Calculated properties

Heusler Ni₂HfGa | HSEsol | magnetization M: 0.1 μB/atom
MnP-type IrSi in Pnma | PBEsol | a-axis length: 5.529 Å | length of lattice vector b: 3.236 Å | lattice parameter c: 6.261 Å; vs experiment: a = 5.558, b = 3.211, c = 6.273 Å (diffraction, on the paper's own axes)
CaF₂ in Fm-3m | optB88-vdW | cell volume per atom: 14 A^3/atom; vs experiment: volume 13.59 Å³/atom (298 K, diffraction)
A15 Nb₃Ge | rVV10 | magnetization M: 0.0 μB/atom
NaCl-type YbSe | OFR2 | heat of formation: -2.1 eV atom⁻¹; vs experiment: formation enthalpy -443.9 kJ/mol, or -2.3 eV/atom (298 K, mean of second and third law, EuSe thermal functions used, Knudsen weight loss)
K₂ZnSn₂Se₆ in P4/ncc | HSE06, corrected for spin-orbit coupling | heat of formation: -0.8 eV atom⁻¹
face-centered cubic Au | r2SCAN | a-axis length: 4.124 Å; vs experiment: a = 4.08 Å (fcc)
CuV₂S₄ in Fd-3m | HSE06 | μ_spin(Cu): 0.10 μB | μ_spin(V): 1.70 μB
AuIn2 in Fm-3m | rev-vdW-DF2 | compression modulus: 58 GPa
scheelite-type SrMoO₄ in I4₁/a, on the r2SCAN structure | r²SCAN0 | calculated min. direct gap: 6.31 eV
A15 Nb₃Al | OFR2 | μ_spin(Nb): 0.00 μB
ottemannite Sn₂S₃ | vdW-DF2 | heat of formation: -0.5 eV atom⁻¹; vs experiment: formation enthalpy -254 kJ/mol (at 298 K, by Knudsen effusion)